orthorhombic InZnLiO₃ [Imm2, orthorhombic] by HSE06 -> calculated lowest direct bandgap 3.56 eV
rutile FeO₂ by r2SCAN+U -> compression modulus 148 GPa
tetragonal PtPdKGe₂ [I4mm, tetragonal] by r2SCAN+rVV10 -> formation energy from the elements -0.29 eV/atom
orthorhombic Ni₄GeP [Pmc2₁, orthorhombic] by r2SCAN -> V/N 11.5 Å3/atom
(001) tetragonal NiV surface [P4/mmm, tetragonal], spin-restricted by PBE -> surface energy 2.67 J/m^2
trigonal ordered Na₀.₅Li₀.₅BaVO₄ [P-3m1, trigonal] by r2SCAN -> net magnetization 0.00 μB/atom
LuSnSbO6 [P21/c] by r2SCAN -> net magnetization 0.00 μB/atom
orthorhombic Sn₂PtNi [Pnnm, orthorhombic] by r2SCAN -> net magnetization 0.00 μB/atom
GaAs with 10^18.4 magnesium dopant atoms per cubic centimetre, synthesized at 500 °C with the anion share set to 0.5 by VASP (PBEsol with hybrid band edges) -> log10 of the free hole concentration p in cm⁻³ 18.20, acceptor energy level 0.0203 eV, compensating charge density (log10 of the value in cm⁻³) 17.53, supersaturation Δμ 0.264 eV
Ni3Sn-type Pt₃U by r2SCAN -> maximum on-site magnetic moment 1.74 μ_B, μ0M 0.31 T, modulus of the electron spin polarization P(EF) 78 %, ferromagnetic stabilization energy relative to the lowest competing magnetic order 14 meV per magnetic atom [experiment: ordered moment = 0.03 μB (hexagonal, single crystal, for U, neutron diffraction)]
chalcopyrite AgInSe2 [I-42d] by HSE06 -> calculated energy gap 0.93 eV [experiment: band gap = 1.24 eV (chalcopyrite, direct)]
tetragonal BeLi₂SiO₄ [I-4, tetragonal], neutral missing silicon atom (v(Si)) by PBEsol -> vacancy-induced change in total magnetic moment 0.00 μ_B